Calculations on rhombohedral FeAl3O6 (R3) with HSE06 yield a computed bandgap energy of 3.93 eV. Calculations on orthorhombic Ir4Cu4Be8H (Pmm2) (NM calculation) with r2SCAN yield a computed bandgap energy of 0.00 eV. With HSE06, we obtain for tetragonal Bi2SnO4 (I4/mmm) a computed bandgap energy of 0.00 eV. Calculations on GeSiO4 (C2) with HSE06 yield a computed bandgap energy of 6.16 eV. Calculations on Be3WN4 (Pmn21) with DD-r2SCANH with spin-orbit coupling yield a computed bandgap energy of 4.52 eV. Calculations on monoclinic Ta2V3S8 (C2/m) with HSE06 yield a computed bandgap energy of 0.56 eV. Calculations on W4CoIr3 (Pmm2) with r2SCAN yield a computed bandgap energy of 0.00 eV. Calculations on SrSnF6 (R-3) with DD-r2SCANH with spin-orbit coupling yield a computed bandgap energy of 11.01 eV. With HSE06, we obtain for GeSi7 (I213) a computed bandgap energy of 1.10 eV. Calculations on trigonal Zr3Ta6PbSnC7 (P3m1) with r2SCAN yield a computed bandgap energy of 0.00 eV. Calculations on orthorhombic Mg2Sc2O5 (Cmcm) with HSE06 yield a computed bandgap energy of 5.40 eV. With r2SCAN, we obtain for monoclinic Ti3W2SbAs9 (C2/m) a computed bandgap energy of 0.00 eV. With HSE06, we obtain for cubic Nd2Pt2O7 (Fd-3m) (remark: 4f levels left out) a computed bandgap energy of 2.67 eV. With r2SCAN, we obtain for cubic Sc16Cu15 (Fm-3m) (NM calculation) a computed bandgap energy of 0.00 eV. Calculations on Pr2O2Te (I4/mmm) with HSE06 (remark: 4f levels left out) yield a computed bandgap energy of 2.36 eV. Measurements on Pr2O2Te (I4/mmm) find an optical gap of 2.6 eV (roughly, at an unstated temperature, from a diffuse-reflectance Tauc plot, on a powder). Calculations on alpha-B2O3 (P3121) with GW (G₀W₀@r2SCAN) yield a computed bandgap energy of 10.29 eV. Measurements on B2O3 (P3121) find a band gap of 9.0 eV (α, hexagonal). With HSE06, we obtain for monoclinic Lu2Mo3O12 (C2/c) a computed bandgap energy of 4.54 eV. With G0W0 with spin-orbit coupling, we obtain for Sr4Te3Cl2 (P-3m1) a computed bandgap energy of 3.51 eV. With HSE06, we obtain for Ba3AlO3NH2 (Cmce) a computed bandgap energy of 4.41 eV. Calculations on SO3 (P212121) with HSE06 yield a computed bandgap energy of 7.56 eV. Calculations on cubic Sc6WN8 (Fm-3m) with HSE06 yield a computed bandgap energy of 1.35 eV. With r2SCAN+rVV10, we obtain for monoclinic LaBi6SbS12 (P21/m) a computed bandgap energy of 1.35 eV. With r2SCAN, we obtain for CsBaBi2Nb3O12 (R32) a computed bandgap energy of 3.97 eV. With HSE06, we obtain for monoclinic La2Mo3O12 (C2/c) a computed bandgap energy of 5.26 eV. As measured, it has a band gap of 3.6 eV (crystalline La2Mo3O12 with isolated MoO4 tetrahedra, powder, diffuse reflectance).